Simulation summary

Crystal	Symmetry	Case	measured	Theory	Remark	Result
SnZnAu2Se4	No. 121	-	-	PBEsol	-	ΔH_f -0.19 eV per atom
3R-MoSe2	-	biaxially strained by -1.5% in the (0001) plane	MoSe2 (1H monolayer, P63/mmc): electron mass 0.8 m_e (monolayer, temperature dependence of Shubnikov-de Haas oscillation amplitude)	LDA	-	electron band mass 0.47 m0
ordered NaAl0.5In0.5Si2O6	No. 5	biaxially strained by +2.4% in the (001) plane	-	PET-MAD-S 1.6 (machine-learned potential)	-	ΔE vs. the undeformed cell 8.035 meV per atom; average in-plane stress (tensile positive) 4.562 GPa
ordered Ga0.5Al0.5BN2	No. 156	-	-	PBE	-	harmonic average of the effective mass of holes over crystal directions 1.088 m0
zinc-blende BiGa	No. 216	-	-	PBE+D3	-	B_0 41 GPa
antiferrodistortive TiSrO3	-	-	a = 5.511, c = 7.796 Å (diffraction); TiSrO3 (cubic, Pm-3m): density 5.15 g/cm³	r2SCAN	-	calculated density 5.088 g/cm3; nearest-neighbor distance averaged over all atoms 2.103 Å; length of lattice vector a 5.528 Å; lattice constant c 7.839 Å; average of the 6 shortest interatomic distances from the Ti site 1.959 Å
BiAlO3	No. 148	(0001) in-plane biaxial strain of +2.4%, no out-of-plane cell relaxation	-	r²SCAN+D4	without LO-TO splitting	maximum zone-center phonon frequency (no LO-TO splitting) 716 1/cm
CaEu	No. 123	-	-	r2SCAN	not the ground state	average Fermi velocity 3.092 10⁵ m/s; highest spin moment of any atom 6.709 μB
ordered Mg0.25Zn0.75S	No. 156	(0001) in-plane biaxial strain of +3%, no out-of-plane cell relaxation	Mg0.25Zn0.75S (alloy, P63mc): band gap 3.95 eV (film, 300 K, optical transmission)	HSEsol	-	calculated band gap E_g 3.23 eV
Ga3AlB2N6	Amm2	at 0.5 GPa	-	vdW-DF-cx	doubtful	harmonic average of the effective mass of holes over crystal directions 0.612 m0
PdPtTe4	No. 12	(001) in-plane biaxial strain of +1.6%, no out-of-plane cell relaxation	-	PBEsol	-	calculated band gap E_g 0.00 eV
GeSi2N4	No. 6	+1.5% uniaxial strain parallel to [010]	-	HSE06@PBE	-	calculated band gap E_g 4.81 eV
Mn6Ga2CN	P4/mmm	-	-	PBEsol	-	net magnetic moment μ 0.73 Bohr magnetons per atom
CuPt-ordered GaSb0.5As0.5	-	-	-	LDA	-	volume 25.3 Å3/atom
ordered MoSe1.25Te0.75	No. 156	-	-	PBE+D3(BJ)	doubtful	harmonic average of the effective mass of holes over crystal directions 1.165 m0
orthorhombic PbBaO3	-	uniaxial strain ∥ [100]: -1.5%, transverse dimensions constant	-	PET-OMat-S+D3(BJ) (machine-learned potential)	-	ΔE vs. the undeformed cell 2.107 meV per atom; uniaxial stress (tension positive) -2.840 GPa
zinc-blende InAs	-	biaxially strained by +2.4% in the (111) plane	unstrained InAs (zinc blende, F-43m): highest zone-centre phonon 218.7 cm⁻¹ (300 K, micro-Raman backscattering)	PBE	without LO-TO splitting	maximum zone-center phonon frequency (no LO-TO splitting) 198 1/cm
zinc-blende CdSe	-	-	zone-centre TO phonon 169 cm⁻¹ (zincblende, 300 K)	PBEsol+D3(BJ)	without LO-TO splitting	maximum zone-center phonon frequency (no LO-TO splitting) 187 1/cm
Ni6PtFe	No. 225	-4.5% uniaxial strain parallel to [111]	-	MACE-MPA-0 (machine-learned potential)	-	volume 11.5 Å3/atom
CaTiO3	P4mm	on the lattice of PbTiO3	unstrained CaTiO3 (Pnma): static permittivity 175	PBEsol	doubtful	static dielectric constant 37.4
CrMn2Ca3O8	No. 4	-	-	PBE+U	-	ΔH_f -2.62 eV per atom
SnHfO4	No. 115	at 3 GPa	-	GW (G0W0@PBEsol)	-	calculated band gap E_g 3.28 eV
Ge2Bi2SeTe4	No. 8	-	-	PET-MAD-S 1.6 (machine-learned potential)	-	volume 32.7 Å3/atom
perovskite ZnKF3	-	-2.25% uniaxial strain parallel to [001]	-	PET-OMat-S (machine-learned potential)	-	ΔE vs. the undeformed cell 2.256 meV per atom; uniaxial stress (tension positive) -2.311 GPa